First-principles data

Compound & Space group & Case & Theory & Remark & Result & expt. \\
\hline
Sc3AlN2 & P63/mmc & element: Al & r2SCAN, harmonic & - & frequency of the lowest-lying optic mode at the Brillouin-zone centre (r²SCAN, imaginary taken as negative) 67 cm^-1; frequency of the top phonon branch at Γ at the r2SCAN level, ignoring LO-TO splitting 566 cm^-1; lowest r2SCAN phonon frequency at zone-boundary points q = G/2 (negative if imaginary) 42 cm^-1; frequency of the most unstable phonon mode from r2SCAN (negative, or 0 if all modes are stable) 0 cm^-1; upper limit of the r2SCAN phonon spectrum 580 cm^-1; mean vibrational frequency from the r²SCAN functional 323 cm^-1 & - \\
LaPt$_2$B$_2$C & I4/mmm & - & the Boltzmann equation for a metal (r2SCAN, scaled by Ziman's formula, with PBEsol's spin-orbit correction) & - & Ziman resistivity ρ$_e$-ph at T = 77 K (r²SCAN plus SOC correction, if any) 4.71 micro-ohm cm & - \\
Li2FeSiS4 & Pmn21 & - & HSE & - & theoretical band gap E$_g$ 3.47 eV & - \\
rock-salt GaN & Fm-3m & - & DD-RSH-CAM with spin-orbit coupling & - & theoretical excess of the smallest direct bandgap over the fundamental bandgap at the DD-RSH-CAM level 1.81 eV & - \\
Cs2Mg2W3O12 & P213 & (110) surface & r²SCAN & perhaps lowered by a distortion & surface energy 0.48 J/m^2 & - \\
CePa$_2$O$_7$ & Immm & - & HSE & - & theoretical smallest direct band-gap energy E$_g$,dir 2.40 eV & - \\
Nd$_2$Co$_2$Al & Immm & - & GGA-PBEsol & - & V/N 19.1 A^3/atom & - \\
Ca$_2$Au$_3$In$_4$Si$_2$ & Cmmm & - & r²SCAN & - & theoretical band gap E$_g$ 0.00 eV & - \\
Sm$_2$AlGe$_6$ & C2/m & - & r²SCAN & - & electrical resistivity at 300 K 42.1 micro-ohm cm & - \\
Sr2PtCu & P21/m & - & r²SCAN & - & ΔH$_f$ -0.54 eV atom⁻¹ & - \\
Li2NiW2O8 & P-1 & - & r2SCAN+U, with HSE06's ε∞ & - & static dielectric constant 13.2 & - \\
AgCdInSe$_3$ & Cm & - & r2SCAN+rVV10 & - & minimum Grüneisen parameter of zone-center modes above 50 cm⁻¹ -0.64; Gruneisen parameter of the highest-frequency Gamma-point phonon 1.31; pressure coefficient of the highest-frequency Raman mode 5.49 cm⁻¹ per GPa; frequency shift per unit pressure of the highest Gamma-point phonon 5.49 cm⁻¹ per GPa; highest Γ-point phonon frequency without LO–TO splitting 225 cm^-1; bulk modulus under hydrostatic pressure 54 GPa & - \\
Sr$_3$GeO & Pnma & - & Boltzmann equation in r2SCAN & - & wave-like tunneling fraction of the lattice thermal conductivity at 300 K from the Boltzmann transport equation with r2SCAN 15.38 %; highest-to-lowest directional ratio of lattice thermal conductivity κ$_l$ at 300 K obtained by solving the BTE with r2SCAN force constants 1.08; 300 K lattice thermal conductivity (LTC) in the lowest-κ direction from r2SCAN Boltzmann transport calculations 1.94 W m⁻¹ K⁻¹; mean relative phonon linewidth at 300 K (BTE, r2SCAN) 2.81 %; Tr(κ$_L$)/3 (r2SCAN, T = 300 K) 2.01 W m⁻¹ K⁻¹ & - \\
Ta2Ge & I4/mcm & - & r2SCAN+rVV10, for the best-conducting or the mean polarisation & above a zero of ε1 at 1.42 eV that is too damped to count & lowest plasmon energy (best-conducting or mean polarization) 20.72 eV & - \\
beta-LiGaO$_2$ (011) surface & - & - & r2SCAN+rVV10 & - & surface energy 1.62 J/m^2 & - \\
Sr$_2$Cu$_3$O$_4$Cl$_2$ & I4/mmm & - & r²SCAN & - & V/N 17.2 A^3/atom & volume = 17.07 Å³/atom (diffraction) \\
Cr$_2$SiO$_4$ & Fddd & - & r2SCAN+U & - & ΔH$_f$ -2.38 eV atom⁻¹ & - \\
Ti$_2$MoIr & Fm$\bar{3}$m & - & G₀W₀@r2SCAN & - & G0W0 quasiparticle lifetime of electrons 2 eV above the Fermi level 13.9 fs; G0W0 electron inelastic mean free path at 2 eV 3.9 nm; G0W0 electron inelastic mean free path at 5 eV 1.0 nm; hot-hole lifetime at 2 eV (G0W0) 4.0 fs; hot-hole inelastic mean free path λ$_h$ at 2 eV from one-shot GW 1.84 nm & - \\
MgZn$_3$Te$_4$ & I$\bar{4}$2m & - & r2SCAN+rVV10 & - & bulk modulus B 48 GPa & - \\
Ti$_3$NbMn$_3$ & P$\bar{6}$m2 & - & r²SCAN & - & ΔH$_f$ -0.07 eV atom⁻¹ & - \\
tetragonal AgInS$_2$ & - & - & r²SCAN & - & optical dielectric constant calculated with r2SCAN 6.64 & - \\
zircon-type ThGeO$_4$ & - & - & r²SCAN & - & κ$_{lat}$ along the a axis at 300 K from the phonon Boltzmann equation in r2SCAN 10.69 W m⁻¹ K⁻¹; b-axis κ$_l$ at T = 300 K obtained by solving the BTE with the r²SCAN functional 10.69 W m⁻¹ K⁻¹; lattice contribution to the c-axis thermal conductivity at 300 K from Boltzmann transport theory at the r2SCAN level 12.26 W m⁻¹ K⁻¹; κ-weighted median phonon MFP (r2SCAN, BTE, 300 K) 56.3 nm; direction-averaged phonon thermal conductivity of the isotopically pure crystal at 300 K from the Boltzmann transport equation with r2SCAN 11.25 W m⁻¹ K⁻¹; τ$_{4ph}$⁻¹/τ$_{tot}$⁻¹ for heat-carrying modes (r2SCAN-BTE, T = 300 K) 3.8 % & - \\
Zr$_2$TiC$_3$ (10$\bar{1}$2) surface & P$\bar{3}$m1 & - & r²SCAN & - & work function 4.18 eV & - \\
Ba$_3$Pd$_6$Pb$_5$ & Immm & - & Eliashberg theory (on r2SCAN's linear response, with PBEsol's spin-orbit correction) & - & Sommerfeld coefficient γ (r2SCAN, SOC-corrected where applicable) 23.85 mJ/(mol K²); anisotropic Eliashberg Tc with the r2SCAN functional (incl. SOC correction, if any) 0.6 K; EPC constant λ 0.54; superconducting transition temperature from isotropic Eliashberg theory 0.6 K; London magnetic penetration depth of the defect-free crystal (r2SCAN plus any SOC correction) 91 nm; coherence length ξ of the defect-free superconductor from r2SCAN, with any correction for spin-orbit interaction 543 nm & - \\
spinel ZnIn$_2$O$_4$ (311) surface & - & - & r²SCAN & may be polar & surface energy 1.34 J/m^2 & - \\
Y$_{12}$Co$_6$Cu & Im$\bar{3}$ & - & r²SCAN & - & ΔH$_f$ -0.04 eV atom⁻¹ & - \\
Ce$_7$ZrO$_{16}$ & P4/mmm & - & r²SCAN & - & magnetic moment 0.00 μB per atom & - \\
GaTi$_4$N$_3$ & P6$_3$/mmc & - & r²SCAN & - & width of the spectral range with hyperbolic behavior 0.00 eV; chroma C* 12; lightness in CIE L*a*b* colour space 84; red–green coordinate a* -1; colour coordinate b* 12; smallest eigenvalue of the plasma frequency tensor 1.70 eV & - \\
CdSc2O4 & Fd-3m & - & r²SCAN & - & calculated density 4.86 g cm⁻³; E$_{hull}$ (compound itself excluded from the hull) 2 meV atom⁻¹; atomisation energy per atom 6.04 eV atom⁻¹ & - \\
Sr$_3$Si$_2$As$_4$ & C2/c & - & r²SCAN & - & calculated density 4.21 g cm⁻³; E$_{hull}$ (compound itself excluded from the hull) -55 meV atom⁻¹; atomisation energy per atom 3.91 eV atom⁻¹ & - \\
CuCoO$_2$ delafossite & - & - & r²SCAN & - & V/N 9.8 A^3/atom & volume = 10.05 Å³/atom (diffraction) \\
Cu12Al3Si & P4/mmm & (001) surface & r²SCAN & - & surface energy 1.78 J/m^2 & - \\